Computed values

At the PET-OMAD-S (machine-learned potential) level, intermetallic AuAg (P4/mmm) shows an atomic volume of 16.8 Å³ per atom.
At the PET-MAD-S 1.6+D3(BJ) (machine-learned potential) level, AlN (aluminum nitride) (-2% isotropic strain within the (0001) plane) shows an average lattice thermal conductivity at room temperature of 357.1 W/m-K, a κ_ph(300 K) perpendicular to the c axis of 360.1 W/m-K, a c-axis lattice thermal conductivity at room temperature of 351.0 W/m-K and a lattice thermal conductivity (κ_xx + κ_yy + κ_zz)/3 at room temperature with one isotope per element of 357.6 W/m-K. When unstrained AlN (P63mc) is measured, the thermal conductivity is 170 W/(m K) (manufacturer's data) and the thermal conductivity is 170 W/(m K) (packaging ceramic).
At the PBEsol level, VWSi (F-43m) shows an atomic volume of 16.7 Å³ per atom.
According to PBEsol, calcite LuBO3 (R-3c) has a reciprocal of the direction-averaged inverse hole effective mass of 1.263 m_0, a G_Hill of 66.10 GPa, a VRH Young's modulus of 173.7 GPa, an elastic constant C11 of 294.8 GPa and an elastic constant C12 of 126.8 GPa.
At the LDA level, Li (Fm-3m) shows a density of electronic states g(E) within roughly 0.2 eV on either side of the Fermi level of 0.497 states/eV per atom, a mean Fermi speed of 7.779 10⁵ m/s, an unscreened plasma energy averaged over polarisation directions of 6.682 eV and a directionally averaged resistivity–mean free path product of 9.130 10⁻¹⁶ Ω m². Experimentally, Li (Im-3m) has a plasma energy of 6.4 eV (Drude fit to optical data).
According to PBEsol, intermetallic IrAgCu₂ (P3m1) has an elastic constant C13 of 115.5 GPa, an elastic constant C33 of 293.3 GPa, an elastic constant C44 of 44.36 GPa, an unscreened plasma energy averaged over polarisation directions of 6.813 eV, an in-plane Drude plasma frequency of 7.335 eV and a free-carrier plasma energy in the c direction of 5.626 eV.
At the PET-OMAD-S (machine-learned potential) level, antifluorite Na₂Se shows an average lattice thermal conductivity at room temperature of 3.467 W/m-K and a lattice thermal conductivity (κ_xx + κ_yy + κ_zz)/3 at room temperature with one isotope per element of 3.497 W/m-K.
At the r2SCAN level, rock-salt NZr (Fm3̄m) shows a density of electronic states g(E) within roughly 0.2 eV on either side of the Fermi level of 0.327 states/eV per atom, a mean Fermi speed of 10.38 10⁵ m/s, an unscreened plasma energy averaged over polarisation directions of 8.914 eV and a directionally averaged resistivity–mean free path product of 6.659 10⁻¹⁶ Ω m². When NZr (Fm-3m) is measured, the plasma energy is 7.35 eV (film, 295 K, Drude-Lorentz fit to published optical spectra).
At the PBE level, BN (F4̄3m) (uniaxial strain ∥ [001]: +1.2%) shows a calculated electronic band gap of 4.32 eV. Experiment gives unstrained BN (zincblende, F-43m) a band gap of 6.4 eV (300 K).
According to PBEsol, hcp Sc (P6₃/mmc) has a unit cell dimension a of 3.277 Å, a unit-cell edge length c of 5.082 Å, a crystal density of 3.159 g/cm³, an average nearest-neighbor distance of 3.168 Å, a shortest Sc nearest-neighbour distance of 3.168 Å and a maximum first-shell bond length around scandium of 3.277 Å. Experiment gives it a = 3.309, c = 5.268 Å (hexagonal close packed, 298 K, average of several determinations) and a density of 2.99 g/cm³ (hex).
According to PBE, intermetallic Ta₃Mo (Fm3̄m) has a density of electronic states g(E) within roughly 0.4 eV on either side of the Fermi level of 1.063 states/eV per atom and an alloy formation energy referenced to the Im3̄m phases of molybdenum and tantalum of -64.50 meV per atom.
According to PBEsol, KMgAs (potassium magnesium arsenide) (P4/nmm) has an electron band mass of 0.14 m_0.